Computed values

Compound  Space group  Functional  Result  measured
Ag14F12I3Rh  #12  r2SCANh  largest atomic magnetic moment 1.52 μB; saturation magnetization 0.05 T  -
A15 Zr3Sn  Pm-3n  r²SCAN  largest atomic magnetic moment 0.17 μB; saturation magnetization 0.13 T; absolute spin polarisation at the Fermi level 17 %; energy gain of the FM state over the most stable alternative spin configuration 7 meV per magnetic atom  -
dicobalt boride  #140  r²SCAN  largest atomic magnetic moment 1.43 μB; absolute spin polarisation at the Fermi level 46 %; energy gain of the FM state over the most stable alternative spin configuration 46 meV per magnetic atom  ordered moment = 0.764 μB (for Co, saturation magnetization)
manganese mononitride  #216  r2SCAN+rVV10  largest atomic magnetic moment 2.80 μB; saturation magnetization 0.00 T; absolute spin polarisation at the Fermi level 0.00 %; energy gain of the FM state over the most stable alternative spin configuration -150.5 meV per magnetic atom  MnN (θ, tetragonally distorted rocksalt, I4/mmm): ordered moment = 3.3 μB (for Mn, 298 K, neutron powder diffraction)